[RPA@r²SCAN] NbZr2Sb in P4/mmm: E_form = -0.47 eV/atom
[r²SCAN+D3(BJ)-ATM] VZrS4 in P-3m1: near-Fermi-level density of states (DOS, window half-width ≈ 0.2 eV) = 0.315 states/eV per atom, spin polarisation near the Fermi level = 91.12 %, maximum spin magnetic moment on a single atom = 1.199 μB, orbital moment of the most magnetic element = -0.018 μB
[r2SCAN meta-GGA] Ga4CuRu3 in R-3m: V/N = 13.4 Å^3/atom
[r2SCAN meta-GGA] Al2In4P5As in P3m1: electron band mass = 0.11 m_e
[DFT (PBEsol)] Nb2SSi in P63/mmc: V/N = 15.8 Å^3/atom
[DFT (PBEsol)] Ti3Si2O in C2/m: near-Fermi-level density of states (DOS, window half-width ≈ 0.4 eV) = 0.665 states/eV per atom
[PBEsol+D3] SbS in P-3m1, +0.5% biaxial strain parallel to (0001) (remark: doubtful: it relaxed to a cell whose proportions differ from the given one's by over 8%): strain energy = 0.368 meV atom⁻¹, average in-plane normal stress (+ tensile, − compressive) = 0.468 GPa
[GFN1-xTB (tight binding)] HgPb5Se6 in C2/m, -0.75% biaxial strain parallel to (001): strain energy = 0.811 meV atom⁻¹, average in-plane normal stress (+ tensile, − compressive) = -0.665 GPa
[HSE12s] Cl in Pbca: theoretical direct band gap = 4.277 eV, hole eff. mass (directional harmonic avg.) = 3.857 m_e
[GW (G₀W₀@r²SCAN)] BaCaSc4O8 in F-43m: theoretical VBM–CBM gap = 5.59 eV
[r2SCAN meta-GGA] B20 MnSi in P213, at 15 GPa (remark: doubtful): V/N = 10.7 Å^3/atom [measured: MnSi (P213) at ambient pressure: volume 11.82 Å³/atom (diffraction)]
[PET-MAD-S 1.6 (machine-learned potential)] Zr2WC2 in P4/mbm: E_form = -0.41 eV/atom